PBE predicts that the ilmenite-type magnesium metastannate(0001) surface (9.5 Å film) has an ionisation energy of 6.10 eV. PBE+D3(BJ) gives a sheet of BiSbTe3 [P2/m] (1 layer) an ionisation energy of 5.10 eV. PBE gives a (10-10)-oriented slab of aluminum nitride (about 8 Å thick) an ionisation energy of 5.64 eV. PBE+D3(BJ) gives a sheet of SnHgSe2 [Cm] (1 layer) an ionisation energy of 5.57 eV. PBEsol predicts that the (11-20) surface of Pb4SnTe5 [R-3m] (9.1 Å film) has an ionisation energy of 4.66 eV. revPBE predicts that the alpha-gallium oxide(0001) surface (9.0 Å film) has an ionisation energy of 6.81 eV. PBEsol+D3 gives the ordered In0.5Al0.5N(11-20) surface [P3m1, No. 156] (8.3 Å film) an ionisation energy of 5.23 eV. PBEsol predicts that the (11-20) surface of PbSnO2 [R3m] (5.7 Å film) has an ionisation energy of 4.38 eV. PBEsol predicts that a nanosheet of MoWS2O2 has an ionisation energy of 5.55 eV. HSE06@PBE predicts that the ordered Si0.5Sn0.5(0001) surface [R-3m, No. 166] (20.6 Å film, hydrogen-capped) has an ionisation energy of 4.77 eV. PBEsol gives a nanosheet of As2Se2S an ionisation energy of 5.41 eV. PBE predicts that the ZnLiKS2(100) surface [I-4m2, No. 119] (5.9 Å film) has an ionisation energy of 4.53 eV. HSE06 gives the calcium nitride hydride(11-20) surface [P-3m1, No. 164] (7.0 Å film) an ionisation energy of 2.85 eV. PBEsol gives the CuPt-ordered Ga0.5Al0.5As(11-20) surface [R3m, No. 160] (6.0 Å film) an ionisation energy of 5.21 eV. PBEsol gives the HfY2SiO7(010) surface [Cm, No. 8] (9.2 Å film) an ionisation energy of 5.73 eV. r2SCAN gives the (110) surface of AgInTe2 [I-42d] (7.0 Å film) an ionisation energy of 5.47 eV. HSEsol gives the (10-10) surface of hexagonal diamond Si [P63/mmc] (10.0 Å film, hydrogen-capped) an ionisation energy of 4.99 eV. LDA predicts that the (11-20) surface of wurtzite InN [P63mc] (5.2 Å film) has an ionisation energy of 5.49 eV. PBEsol gives the Ga2AlIn3P3As3(010) surface [Cm, No. 8] (12.2 Å film) an ionisation energy of 5.04 eV. As measured, GaTe (C2/m) has an ionisation energy of 4.95 eV. LDA predicts that a nanosheet of gallium telluride [R3m, No. 160] (2 layers) (remark: doubtful) has an ionisation energy of 5.04 eV. PBE0@PBE gives a nanosheet of Tl3As5O9 [P31m, No. 157] (1 layer) (remark: doubtful) an ionisation energy of 8.55 eV. optB88-vdW predicts that the AlIn2NSb2(11-20) surface [P3m1, No. 156] (8.3 Å film) has an ionisation energy of 4.75 eV. As measured, GaAs (F-43m) has an ionisation energy of 5.4 eV (clean surface prepared in UHV, approximate). LDA gives the 2H-gallium arsenide(10-10) surface (13.7 Å film) an ionisation energy of 5.06 eV. PBEsol predicts that the Zn3Cd2S3Se2(11-20) surface [R3m, No. 160] (5.9 Å film) has an ionisation energy of 5.95 eV. Measurements on MoO3 (Pnma) find an ionisation energy of 9.5 eV. vdW-DF2 predicts that a nanosheet of α-molybdenum trioxide [Pnma, No. 62] (2 layers) has an ionisation energy of 8.59 eV. HSE06@PBE predicts that the (110) surface of 3C-SiC [F-43m] (6.2 Å film, hydrogen-capped) has an ionisation energy of 5.77 eV. PBE+D3 predicts that the ZnHg2STe2(010) surface [Imm2, No. 44] (4.4 Å film) has an ionisation energy of 4.48 eV. As measured, Cs2SnI6 (Fm-3m) has an ionisation energy of 5.94 eV (powder, 300 K, UPS). PBEsol gives the cesium tin(IV) iodide double perovskite(111) surface (20.9 Å film) an ionisation energy of 5.72 eV. r2SCAN predicts that the (111) surface of cubic BaCl2 [Fm-3m] (8.4 Å film) has an ionisation energy of 7.41 eV. HSEsol gives a (100) film of Al3N2As (about 10 Å thick (on the ordered crystal's own axes), with Sb for the outermost As) an ionisation energy of 5.64 eV. HSE03 gives a nanosheet of BiSbSe2Te [R3m, No. 160] (1 layer) (remark: doubtful: the run may have ended in a false, metastable or unconverged electronic or spin state) an ionisation energy of 5.90 eV. revPBE+D3 gives the ordered Ge0.5Si0.5O2(010) surface [P21/c, No. 14] (6.6 Å film) an ionisation energy of 8.15 eV.